DFT results

- ZrTl4S4 (P21/c): r²SCAN+rVV10 E_f -0.87 eV atom⁻¹
- YCuSi (P63/mmc): r²SCAN E_f -0.74 eV atom⁻¹
- CaNiSi (Pnma), no spin: r²SCAN+rVV10 E_f -0.56 eV atom⁻¹
- KLiTiS3 (C2/c): r²SCAN E_f -1.58 eV atom⁻¹
- Mo2LaP2 (I4/mmm): r²SCAN E_f -0.82 eV atom⁻¹
- Ba3Ge2C6H3 (P3m1): r²SCAN E_f -0.37 eV atom⁻¹
- CuCa2Cl5 (C2/m): r²SCAN+rVV10 E_f -2.18 eV atom⁻¹
- BiThO6I (Pbca): r²SCAN+D4 E_f -1.96 eV atom⁻¹
- YHI2 (P63/mmc): r²SCAN+D4 E_f -1.40 eV atom⁻¹
- Nb3Pb2TlO10 (Pmc21): r²SCAN E_f -2.35 eV atom⁻¹
- Cu4TlTe4 (C2/m): r²SCAN+rVV10 E_f -0.12 eV atom⁻¹
- InKS2 (R-3m): HSE06 E_f -1.02 eV atom⁻¹
- Ca5Sn2As6 (Pbam): r²SCAN E_f -1.03 eV atom⁻¹
- HgCuLuSe3 (R3m): PBE E_f -0.77 eV atom⁻¹
- BeB2C (R-3m): r²SCAN E_f 0.71 eV atom⁻¹
- TlSbS2 (R-3m): r²SCAN+rVV10 E_f -0.37 eV atom⁻¹
- CuNaS (Pnma): r²SCAN+rVV10 E_f -0.74 eV atom⁻¹
- AlMg (Pm-3m): r²SCAN E_f 0.08 eV atom⁻¹
- Pt2Y3SrAs4 (R3m): r²SCAN E_f -1.46 eV atom⁻¹
- RhHf2 (Fd-3m): r²SCAN E_f -0.64 eV atom⁻¹; vs experiment: formation enthalpy = -0.693 eV per atom (give or take 0.016)
- Be2CuBS4 (I-42m): HSE06 E_f -0.83 eV atom⁻¹
- AsPO4 (Cc): r²SCAN E_f -1.85 eV atom⁻¹
- Sb2SiO5 (Cmc21): r²SCAN E_f -1.95 eV atom⁻¹
- Ni20Zr3P6 (Fm-3m): r²SCAN E_f -0.58 eV atom⁻¹
- ZrGe (Fm-3m): r²SCAN E_f -0.86 eV atom⁻¹
- Lu2SiO4CN2 (Pnma): r²SCAN E_f -2.51 eV atom⁻¹
- 2H-LiNbSe2 (P63/mmc): HSE06 E_f -1.25 eV atom⁻¹
- Sr2IrSiC6 (P-6m2): r²SCAN E_f -0.33 eV atom⁻¹
- Be4MoC3 (R-3m): r²SCAN E_f -0.17 eV atom⁻¹
- Ti3Zn2O8 (C2/m): r²SCAN E_f -2.77 eV atom⁻¹
- PtPd3Sc4 (Im-3m): PBEsol E_f -0.99 eV atom⁻¹
- GeI2 (Pnma): r²SCAN+D4 E_f -0.27 eV atom⁻¹; vs experiment: GeI2 (P-3m1): formation enthalpy = -77.83 kJ/mol (powder, 298 K, solution calorimetry)